| Formula | Space group | Case | Functional | Remark | m_e* [m0] | expt. |
|---|---|---|---|---|---|---|
| GeC (germanium carbide) | P3m1, no. 156 | under 2 GPa pressure | HISS | - | 0.46 | - |
| KZn2BO3F2 | R32 | - | GGA-PBEsol | - | 0.55 | - |
| AgBiSiSe₄ | I-4, no. 82 | - | HSE06 hybrid DFT | - | 0.50 | - |
| C10H22 | P-1 | at 1.5 GPa | non-SCC DFTB+LJ (tight binding) | doubtful | 7.81 | - |
| NaPbCoH₆ | F-43m, no. 216 | - | optB88-vdW | - | 0.61 | - |
| Mg₅VO₆ | C2/m, no. 12 | - | MVS | - | 0.37 | - |
| Kr (krypton) | Fm-3m, no. 225 | - | r2SCAN+D3(BJ) | - | 0.47 | Kr (solid, Fm-3m): electron mass 0.5 m_e (from Wannier series of methyl iodide impurity, impurity absorption spectra) |
| NaInHfF₆ | P312, no. 149 | - | AK13 | doubtful | 3.03 | - |
| 36H-silicon carbide | - | -1.5% equibiaxial strain in (0001) | SG4 | - | 0.51 | unstrained SiC (phase not stated): electron mass 0.6 m_e |
| ScO₂ (scandium dioxide) | C2/m, no. 12 | +2.4% biaxial (001) strain at constant perpendicular cell length | r2SCAN meta-GGA | - | 1.62 | - |
| Cs2HI | P4/mbm | +1% biaxial strain in the (001) plane | MS2 | - | 0.71 | - |
| NaCaPbNbO₆ | F-43m, no. 216 | same cell size and shape as NaSrPbNbO₆ | TPSS | - | 0.29 | - |
| ZnGe₂O₅ | P-1, no. 2 | - | AK13 | - | 0.33 | - |
| C₂₂H₁₂N₂O₂S | P-1, no. 2 | under 3 GPa pressure | HSE06+D3(BJ) | doubtful: the cell isn't fully relaxed | 3.48 | - |
| LiCuS | Pnma, no. 62 | - | GGA-PBEsol | - | 0.28 | - |
| ZrTiS₄ | I-4, no. 82 | - | LDA+SOC | - | 1.12 | - |
| Sr2Ca2SiGe | Imma | +3% biaxial strain in the (001) plane, other dimensions held | GGA-PBEsol | - | 0.29 | - |
| alpha-strontium metasilicate | - | - | GGA-PBEsol | - | 0.45 | - |
| B₂CSe | I-42d, no. 122 | - | HSE06 hybrid DFT | - | 0.32 | - |
| C38H22 | P21/c | - | r2SCAN+D3(BJ) | doubtful: the cell isn't fully relaxed | 3.27 | - |
| CuMnO₂ | P-1, no. 2 | uniaxial strain ε = -2% along [100] | r2SCAN meta-GGA | - | 1.03 | - |
| Ga6AlInAs7Sb | Cm | -1% uniaxial strain along [001] | LAK | - | 0.09 | - |
| CaNaAuGeS4 | C2 | -3% biaxial strain in the (010) plane | r2SCAN meta-GGA | - | 0.54 | - |
| C₁₂H₁₄Cl₂N₂O₈ | P-1, no. 2 | - | HSE06+D3(BJ) | doubtful | 2.07 | - |
| Pb₂AlNbO₆ | Fm-3m, no. 225 | - | r2SCAN meta-GGA | doubtful | 0.67 | - |
| Cd2ZnSe2Te | P3m1 | - | HSE06 hybrid DFT | - | 0.11 | - |
| Cd₂SnSe₃S | Cm, no. 8 | ordered Cm structure with 50% unlike-atom pairs | r2SCAN meta-GGA | - | 0.14 | - |
| Ag₂ZnGa₂S₅ | Cm, no. 8 | -1.5% biaxial (001) strain at constant perpendicular cell length | r2SCAN meta-GGA | - | 0.19 | - |
| Cu2HgSiTe3S | Pc | - | r2SCAN meta-GGA | - | 0.11 | - |
| Fr₃HF₂ | P-3m1, no. 164 | - | r2SCAN meta-GGA | - | 0.39 | - |
| RbMgCrCl₆ | P312, no. 149 | - | r2SCAN meta-GGA | doubtful: two programs disagree under PBEsol | 7.81 | - |
| InGaP₂ | P3m1, no. 156 | -1.5% equibiaxial strain in (0001) | vdW-DF-cx | - | 0.09 | InGaP2 (alloy, F-43m): electron mass 0.092 m_e (film, optically detected cyclotron resonance) |